formula, symmetry, system, lab value, theory, remark, result
LiHAlPO5, P-1, -, "a = 5.18, b = 7.15, c = 5.04 Å (triclinic montebrasite, structure determination from earlier work, on the paper's own axes)", DFT-HSE06, -, unit cell dimension a 5.034 Å; lattice constant b 5.196 Å; lattice parameter c 7.055 Å
NbMn4P2 (001) surface, P42/mnm, film thickness 9.0 Å, -, HISS, -, workfunction 3.84 eV
LaZrNO2, Pnma, "neutral O interstitial, 40-atom cell, from the pure elements", -, DFT (LDA), doubtful: it includes the strain energy of another functional's geometry, energy of formation -1.88 eV
PdTl2 (101) surface, I4/mcm, film thickness 6.5 Å, -, r2SCAN+SOC, doubtful: it includes the strain energy of another functional's geometry, specific surface energy 0.54 J/m^2
AlInGaTe3, C2/m, -, -, DFT-r2SCAN, -, crystal density 6.041 g/cc; mean nearest-neighbour (NN) spacing 2.904 Å; unit cell dimension a 14.24 Å; lattice constant b 4.165 Å; lattice parameter c 12.25 Å; cell angle beta (conventional cell) 115.9 degrees
FeCo3Ga2, P4/mmm, -, -, PBEsol+SOC, -, D(E) averaged from about 0.2 eV below to about 0.2 eV above EF 0.496 states/eV per atom; maximum site-projected spin moment 2.767 μB; maximum absolute site-resolved orbital moment m_orb 0.050 μB
NbV2, Fd-3m, "neutral Nb-on-V antisite, 24-atom cell", -, HISS+SOC, -, D(E) averaged from about 0.4 eV below to about 0.4 eV above EF 0.849 states/eV per atom
WMo3S4Se2Te2, P3m1, "neutral Se vacancy (site 2 of 2), 36-atom cell, from the pure elements", -, vdW-DF2, doubtful: it includes the strain energy of another functional's geometry, energy of formation 1.74 eV
Ti2FePtSb2, I-42d, -, -, DFT-PBEsol, -, average volume per atom 18.0 A^3/atom
Al2NP (010) surface, Cm, film thickness 8.7 Å, -, DFT-HSE06, -, calculated Eg 1.97 eV
MgAu6Zn5 (001) surface, Immm, film thickness 6.6 Å, -, SevenNet-l3i5 (machine-learned potential), -, specific surface energy 0.67 J/m^2
InAl2B2As5, R3m, "(11-20) surface, 3.8 Å film", -, DFT-r2SCAN, -, ionization potential 5.65 eV
CrHg5O6, C2/c, "Ag substituting for Hg (site 1 of 3), 1 in 10", -, Hartree-Fock, -, net magnetic moment of the simulation cell (spin only) 1 μB; maximum site-projected spin moment 0.730 μB
CoNi5Cu4, P4/mmm, -, -, MACE-MPA-0 (machine-learned potential), -, E_form 0.02 eV/atom
cubic titanium trialuminide, -, "Pt_Al center, 1 of 24 replaced", -, DFT-HSE06, -, energy of substitution -2.88 eV
monoclinic LaTaO4, P21/c, "Sc substituting for Ta, 1 in 4", -, SCAN0, -, calculated gap between the highest occupied and lowest unoccupied levels 3.047 eV; net magnetic moment of the simulation cell (spin only) 2 μB; maximum site-projected spin moment 0.708 μB
Y3Pt2Ni (010) surface, P21/m, film thickness 8.7 Å, -, MACE-MPA-0 (machine-learned potential), -, specific surface energy 1.15 J/m^2
YAlN2, P-4m2, "Cd_Al center, 1 of 8 replaced", -, DFT-HSE06, doubtful: it includes the strain energy of another functional's geometry, energy of substitution 4.05 eV
In2B2As3Sb, P1, -, -, OFR2, -, reflectance (589 nm) 41.54 %; 589 nm refractive index 4.274; extinction coefficient k at 589 nm 1.194; 193 nm refractive index 1.140; extinction coefficient k at 193 nm 2.507
Mg3La3Ir2Au, P-62m, -, -, SOGGA, -, D(E) averaged from about 0.2 eV below to about 0.2 eV above EF 0.699 states/eV per atom
HfZrCN, I-4m2, -, -, DFT-PBEsol, -, bulk modulus B0 261 GPa
InAlAs2, Amm2, "Sb_As center (next to 1 As), 1 of 18 replaced", -, N12, doubtful: it includes the strain energy of another functional's geometry, energy of substitution 0.12 eV
MgZnGa, C2/m, -, -, SG4, -, D(E) averaged from about 0.2 eV below to about 0.2 eV above EF 0.304 states/eV per atom
Au2In, Cmc21, -, -, EV93, -, D(E) averaged from about 0.4 eV below to about 0.4 eV above EF 0.301 states/eV per atom